PBE+D3(BJ) run on In3GaTe2Se2 [P3m1, no. 156], -1% biaxial strain parallel to (0001) finished: hole mass (harmonic mean over directions) = 0.132 m_e, energy relative to the unstrained cell = 1.558 meV/atom, mean in-plane stress, positive in tension = -0.771 GPa
GGA-PBE run on Al6ScInN8 [R-3m, no. 166], +1% biaxial strain parallel to (0001) finished: volume = 9.6 Å³ per atom
GGA-PBE run on TaWC2 [R-3m, no. 166], -1.2% axial strain in the [1-100] direction finished: mean transverse strain = 0.338 %
GGA-PBEsol run on Cd7S5Se2 [R3m, no. 160], -1% axial strain in the [1-100] direction finished: mean transverse strain = 0.363 %
GGA-PBEsol run on 8H-SiC [P63mc, no. 186], -1% biaxial strain parallel to (0001) finished: strain normal to the (0001) plane = 0.215 %
GGA-PBEsol run on ScGaN2 [P3m1], on the lattice of ScAlN2 finished: lowest optical phonon at the zone centre (negative if imaginary) = 146.4 cm⁻¹, mean electronic relative permittivity = 6.535, long-wavelength refractive index (mean over directions) = 2.556, birefringence (extraordinary less ordinary index) = -0.031
PET-MAD-S 1.6 (machine-learned potential) run on B2NP [R3m, no. 160], +1.6% axial strain in the [0001] direction finished: lowest optical phonon at the zone centre (negative if imaginary) = 311.6 cm⁻¹
HSE06 hybrid DFT run on LaNbO4 [P-4m2] finished: theoretical band gap = 2.80 eV; vs measured: LaNbO4 (monoclinic fergusonite, C2/c): band gap 4.35 eV (powder, UV-vis diffuse reflectance)
GGA-PBEsol run on In5GaS6, sheet, on the lattice of In5GaSe6 (remark: doubtful) finished: ionization energy = 6.17 eV
GGA-PBE run on Ag2Se [Fm-3m, no. 225], +2.4% biaxial strain parallel to (001) finished: volume = 22.4 Å³ per atom; vs measured: unstrained Ag2Se (P212121): volume 19.80 Å³/atom (diffraction)
MACE-MPA-0 (machine-learned potential) run on CaCu3Ru4O12 [Im-3] finished: volume = 10.5 Å³ per atom; vs measured: volume 10.25 Å³/atom (diffraction)
PET-OMat-S (machine-learned potential) run on Sr3PCl3 [Pm-3m, no. 221] finished: shear modulus (Hill average) = 22.12 GPa, Young's modulus (Hill average) = 54.58 GPa, elastic constant C11 = 81.46 GPa, elastic constant C12 = 10.50 GPa, elastic constant C44 = 15.97 GPa, Poisson's ratio (Hill average) = 0.234
HSE06@PBE run on Zn2TeSe [P-4m2, no. 115], +0.5% biaxial strain parallel to (100) finished: theoretical smallest direct gap = 1.637 eV; vs measured: unstrained ZnSe0.5Te0.5 (alloy, F-43m): band gap 2.3 eV
PET-OMat-S (machine-learned potential) run on YZrPt4 [F-43m, no. 216], at a pressure of 15 GPa finished: volume = 17.0 Å³ per atom
PET-MAD-S 1.6 (machine-learned potential) run on Cu6SnSb [Pmm2, no. 25] finished: volume = 14.3 Å³ per atom
r2SCAN meta-GGA run on dyscrasite (Ag3Sb) [Pmm2, no. 25], -0.8% axial strain in the [100] direction finished: density of states within about 0.2 eV of the Fermi level = 0.291 states/eV per atom, mean Fermi velocity = 8.672 10⁵ m/s, energy relative to the unstrained cell = 0.211 meV/atom, uniaxial stress, positive in tension = -0.479 GPa
GGA-PBEsol run on Sn2Ge3Si3 [Cm, no. 8], -2.4% axial strain in the [100] direction finished: longest distance from Sn to its first shell of neighbours = 2.740 Å, mean transverse strain = 0.510 %
PBE+SOC run on SnSb2Te4, sheet, +2% biaxial strain in its plane finished: electron affinity = 4.60 eV
r2SCAN+D4 run on Cs2TeI6 [Fm-3m, no. 225], applied [110]–[001] shear of +2.4% finished: theoretical smallest direct gap = 1.748 eV
DFT-LDA run on LiTl2InF6 [Fm-3m, no. 225] finished: theoretical smallest direct gap = 3.864 eV
PBE+rVV10L run on HfZrO4 [P21/m, no. 11], +2.4% biaxial strain parallel to (010) finished: theoretical band gap = 4.23 eV
AM05 run on ScHfCu2 [P4/mmm, no. 123], -0.5% axial strain in the [100] direction finished: density of states within about 0.2 eV of the Fermi level = 1.119 states/eV per atom
GGA-PBEsol run on CoZnOSe [P3m1] finished: transverse speed of sound in a polycrystal = 1.618 km/s, elastic Debye temperature = 217.7 K
DFT-LDA run on WO3 [Pm-3m, no. 221], -3% biaxial strain parallel to (110) finished: energy relative to the unstrained cell = 38.11 meV/atom, mean in-plane stress, positive in tension = -15.96 GPa
revPBE run on HfZr3O8 [P-4m2, no. 115] finished: theoretical smallest direct gap = 4.165 eV
SevenNet-0 (machine-learned potential) run on HfZr3S8 [R-3m, no. 166] finished: elastic constant C44 = 43.49 GPa
PBE+D3(BJ) run on 1T-HfSe2, -4.5% biaxial strain in (0001), no Poisson relaxation (remark: without LO-TO splitting) finished: highest zone-center phonon = 239 cm⁻¹
GGA-PBEsol run on PbSi2N4 [Imma, no. 74] finished: density = 7.207 g/cm³, mean distance to the nearest neighbour = 1.885 Å, lattice constant a = 5.943 Å, lattice constant b = 5.951 Å, lattice constant c = 8.323 Å, mean distance from the Pb site to its 6 nearest neighbours = 2.192 Å
optB86b-vdW run on Ge2SiN4 [Cc, no. 9], -4.5% biaxial strain parallel to (010) finished: electron effective mass = 0.34 electron masses
WC run on Pt3NiGeSi3 [Pm] (remark: doubtful: it includes the strain energy of another functional's geometry) finished: formation energy = -0.61 eV per atom
SevenNet-l3i5 (machine-learned potential) run on LaYAl2O6 [I-42m, no. 121], -0.5% axial strain in the [001] direction finished: energy relative to the unstrained cell = 0.208 meV/atom, uniaxial stress, positive in tension = -1.240 GPa
GGA-PBEsol run on Cd4SeTe3 [Pmm2, no. 25] finished: energy relative to the Pm structure = -5.35 meV/atom